BaBi6O4(PO4)4 (P-1): calculated and measured properties

Volume. Calculations give 14.29 Å³/atom with HSE and 14.05 Å³/atom with r²SCAN. Measurements give 13.81 Å³/atom (293 K, diffraction).